First-principles data

Th3P4-type Hf3N4, Mn substitutional on Hf, 1 out of 12 by DFT (r2SCAN) → lattice constant a 6.705 angstrom, mean distance between the dopant and its 8 nearest neighbours 2.331 angstrom, change in cell volume per atom -0.102 %
VCr3 (Cmcm) by PET-OMat-S (machine-learned potential) → lowest Γ-point phonon frequency excluding acoustic modes (imaginary reported as negative) 209.9 cm^-1
MgFe2 (P63/mmc), neutral Mg vacancy, 36-atom cell, Mg-rich by DFT (r2SCAN) → formation energy 2.62 eV
Pb2SnS2Se (P1), P substituting for Se (next to 3 Pb and 3 Sn), 1 in 6 by hybrid DFT (HSE06) → calculated occupied-unoccupied gap 0.000 eV
Pd5Ti2Zr (No. 44) by DFT-PBEsol → density of electronic states g(E) within roughly 0.4 eV on either side of the Fermi level 0.717 states/eV per atom, highest Γ-point phonon frequency of the simulation cell 258.9 cm^-1
high-pressure clinoenstatite (MgSiO3) (C2/c) by PBEsol+D3 → calculated widest band gap in the vicinity of the Fermi level 4.706 eV, calculated occupied-unoccupied gap 4.706 eV; vs measured: MgSiO3 (enstatite, Pbca): band gap 8.8 eV (300 K, normal-incidence specular reflectance)
Al2Fe3Si3 (No. 2), Na substitutional on Fe (8-fold site), 1 out of 18 by DFT-PBEsol → calculated occupied-unoccupied gap 0.026 eV
Hf2CN4 (No. 164) by optB88-vdW → me* 1.04 m0
AuAs2OF11 (No. 1), middle dopant pair by DFT (r2SCAN) (remark: doubtful: it includes the strain energy of another functional's geometry) → pairwise interaction energy ΔE_int (positive = repulsive) -0.036 eV
La2Zn4Al3Si (C222), Mg substituting for Zn (site 2 of 3), 1 in 12 by DFT (r2SCAN) → energy of substitution 0.65 eV
Al3Mo5 (No. 140) by hybrid DFT (HSE06) (remark: doubtful: it includes the strain energy of another functional's geometry) → formation energy -0.13 eV/atom
PtSn2S6 (No. 12), 2D sheet, thickness of 2 layers by optB88-vdW → electron affinity χ 5.06 eV
Hf3Sc2N4(10-11) (No. 164), slab thickness = 5.4 Å by DFT-PBEsol → density of electronic states g(E) within roughly 0.2 eV on either side of the Fermi level 0.438 states/eV per atom
Ga2InTe2Se (No. 8) by optB88-vdW (remark: doubtful: it includes the strain energy of another functional's geometry) → formation energy -0.39 eV/atom
cubic AlN (No. 216), Ag substitutional on Al, 1 out of 27 by hybrid DFT (HSE06) (remark: doubtful: the run may have ended in a false, metastable or unconverged electronic or spin state) → calculated widest band gap in the vicinity of the Fermi level 2.561 eV, calculated occupied-unoccupied gap 0.000 eV; vs measured: undoped AlN (zinc blende, F-43m): band gap 5.34 eV (indirect)
NbYSi (No. 129), Ta substitutional on Nb, 1 out of 8 by GAM → density of electronic states g(E) within roughly 0.4 eV on either side of the Fermi level 0.794 states/eV per atom
TaCo2NiSi5, (11-20) film, about 8 Å thick (on the ordered crystal's own axes) by DFT (r2SCAN) → density of electronic states g(E) within roughly 0.2 eV on either side of the Fermi level 0.444 states/eV per atom
RbP2H3O6 (No. 2) by DFT-PBEsol → formation energy -1.80 eV/atom
Al5Ga3As7Sb (No. 8), neutral Al vacancy defect (site 2 of 5), supercell of 32 atoms by DFT (r2SCAN) → average outward relaxation of the first-neighbor shell around the defect -0.318 angstrom, max. displacement of host atoms 0.772 angstrom
NiNbSi(001) (No. 62), slab thickness = 10.5 Å by DFT-PBEsol → work function 4.19 eV
NiUSrBaO6 (No. 216) by DFT-PBEsol (remark: doubtful: the cell and its end members may not have kept one structure) → energy of mixing ΔE_mix (reference states: Ba2UNiO6 and Sr2UNiO6, both in space group Fm-3m) 3.904 meV atom⁻¹
NiY2Ge3 (No. 191), Zn substitutional on Ni, 1 out of 4 by MACE-MPA-0 (machine-learned potential) → energy of substitution 1.01 eV
CrBa3O5 (No. 140), neutral Ba vacancy defect (8-fold site), supercell of 36 atoms by DFT (r2SCAN) → net spin magnetization integrated over the cell 6 Bohr magnetons, largest local magnetic moment (spin contribution) 1.372 Bohr magnetons
CaBa3(110) (No. 123), slab thickness = 13.5 Å by DFT (r2SCAN) → average distance from each atom to its closest neighbor 4.083 angstrom, slab thickness between the outermost nuclei 10.73 angstrom, minimum distance between any two atoms 3.990 angstrom
GaZnPdSr (No. 160), La substitutional on Sr, 1 out of 8 by DFT (r2SCAN) → energy of substitution -0.28 eV
CdAg2GeS4 (No. 31), P substitutional on S (site 1 of 3), 1 out of 16 by hybrid DFT (HSE06) (remark: doubtful) → calculated widest band gap in the vicinity of the Fermi level 0.941 eV; vs measured: undoped CdAg2GeS4 (Pna21): band gap 2.32 eV (UV/vis/NIR diffuse reflectance)
FeMnSi(10-10) (No. 189), slab thickness = 10.9 Å by DFT (r2SCAN) → work function 4.40 eV
Cu3VO6 (No. 36) by DFT-PBEsol → Debye temperature derived from elastic moduli 354.5 K
SnTiS3Se (No. 6) by rev-vdW-DF2 → volume per atom 22.4 Å3/atom
Rh3Si (No. 140) by DFT-PBEsol (remark: without LO-TO splitting) → top zone-centre optical mode 407 cm^-1
Zr3C2O (C2/m) by DFT-PBEsol (remark: without LO-TO splitting) → top zone-centre optical mode 621 cm^-1
Ir4Mo11Ta (No. 71), closely spaced impurity pair by optPBE-vdW → density of electronic states g(E) within roughly 0.4 eV on either side of the Fermi level 1.062 states/eV per atom